Relaxed structures from a DFT study of GaSb (F-43m) with Y on 3.12% of the Ga sites (5.5×10²⁰ cm⁻³); periodic array of neutral dopants, at the undoped r2SCAN+rVV10 lattice

They can include metastable forms, forms that only their symmetry keeps from distorting, and reference structures, such as a clean host or a free molecule. Many lattices were held, and may come from another functional.

A doped cell (31 Ga, 32 Sb and 1 Y atoms), relaxed in r2SCAN on the undoped crystal's lattice:
64
Lattice="12.2093 0 0 0 12.2093 0 0 0 12.2093" pbc="T T T"
Y 0 0 0
Ga 6.105 0 0
Ga 3.103 3.103 0.001
Ga 0 6.105 0
Ga 6.105 6.105 0
Ga 9.106 9.106 0.001
Sb 7.629 1.526 1.526
Sb 4.605 4.605 1.532
Sb 10.683 4.58 1.526
Sb 1.526 7.629 1.526
Sb 7.604 7.604 1.532
Sb 4.58 10.683 1.526
Sb 1.68 1.68 1.68
Sb 10.53 10.53 1.68
Ga 3.103 0.001 3.103
Ga 0.001 3.103 3.103
Ga 6.107 3.052 3.052
Ga 3.052 6.107 3.052
Ga 9.157 6.102 3.052
Ga 12.208 9.106 3.103
Ga 6.102 9.157 3.052
Ga 9.106 12.208 3.103
Sb 4.605 1.532 4.605
Sb 10.683 1.526 4.58
Sb 1.532 4.605 4.605
Sb 7.631 4.578 4.578
Sb 4.578 7.631 4.578
Sb 10.677 7.604 4.605
Sb 1.526 10.683 4.58
Sb 7.604 10.677 4.605
Ga 0 0 6.105
Ga 6.105 0 6.105
Ga 3.052 3.052 6.107
Ga 9.157 3.052 6.102
Ga 0 6.105 6.105
Ga 6.105 6.105 6.105
Ga 3.052 9.157 6.102
Ga 9.157 9.157 6.107
Sb 1.526 1.526 7.629
Sb 7.604 1.532 7.604
Sb 4.578 4.578 7.631
Sb 10.677 4.605 7.604
Sb 1.532 7.604 7.604
Sb 7.631 7.631 7.631
Sb 4.605 10.677 7.604
Sb 10.683 10.683 7.629
Ga 9.106 0.001 9.106
Ga 12.208 3.103 9.106
Ga 0.001 9.106 9.106
Ga 3.103 12.208 9.106
Ga 6.102 3.052 9.157
Ga 3.052 6.102 9.157
Ga 9.157 6.107 9.157
Ga 6.107 9.157 9.157
Sb 10.53 1.68 10.53
Sb 1.68 10.53 10.53
Sb 4.58 1.526 10.683
Sb 1.526 4.58 10.683
Sb 7.604 4.605 10.677
Sb 4.605 7.604 10.677
Sb 10.683 7.629 10.683
Sb 7.629 10.683 10.683
Ga 9.106 3.103 12.208
Ga 3.103 9.106 12.208

A doped cell (31 Ga, 32 Sb and 1 Y atoms), relaxed in r2SCAN on the undoped crystal's lattice:
64
Lattice="12.2093 0 0 0 12.2093 0 0 0 12.2093" pbc="T T T"
Ga 6.16 6.046 0.013
Y 1.311 10.898 1.313
Sb 1.473 1.62 1.478
Sb 7.636 1.551 1.49
Sb 4.577 4.593 1.526
Sb 10.656 4.569 1.49
Sb 1.505 7.646 1.507
Sb 7.611 7.632 1.526
Sb 4.561 10.706 1.506
Sb 10.589 10.734 1.479
Ga 6.124 3.067 3.033
Ga 3.053 6.125 3.048
Ga 9.143 6.089 3.028
Ga 6.081 9.16 3.049
Ga 9.106 0.008 3.056
Ga 3.119 0.217 3.122
Ga 12.197 3.098 3.057
Ga 11.995 9.088 3.122
Sb 10.664 1.541 4.553
Sb 1.527 4.595 4.573
Sb 7.632 4.581 4.58
Sb 4.577 7.632 4.577
Sb 1.507 10.703 4.561
Sb 7.613 10.68 4.577
Sb 4.676 1.578 4.673
Sb 10.631 7.534 4.672
Ga 12.181 0.027 6.096
Ga 3.03 3.063 6.117
Ga 9.156 3.053 6.11
Ga 6.105 6.105 6.108
Ga 3.051 9.158 6.083
Ga 9.147 9.178 6.119
Ga 0.019 6.047 6.161
Ga 6.164 12.192 6.164
Sb 1.49 1.551 7.636
Sb 4.576 4.577 7.629
Sb 1.526 7.634 7.615
Sb 7.63 7.635 7.63
Sb 4.573 10.685 7.615
Sb 10.662 10.715 7.638
Sb 7.675 1.521 7.674
Sb 10.687 4.537 7.67
Ga 3.054 0.012 9.112
Ga 3.028 6.086 9.143
Ga 6.115 9.179 9.143
Ga 12.202 9.151 9.117
Ga 6.111 3.052 9.153
Ga 9.157 6.102 9.152
Ga 9.261 0.102 9.26
Ga 12.099 2.949 9.258
Sb 4.669 7.536 10.631
Sb 1.478 10.733 10.591
Sb 4.555 1.543 10.668
Sb 7.672 4.539 10.681
Sb 1.492 4.567 10.659
Sb 10.667 7.653 10.671
Sb 7.639 10.712 10.658
Sb 10.921 1.286 10.923
Ga 3.121 9.088 11.999
Ga 9.254 2.951 12.099
Ga 6.101 0.025 12.178
Ga 3.055 3.094 12.204
Ga 12.183 6.106 12.182
Ga 9.112 9.152 12.206
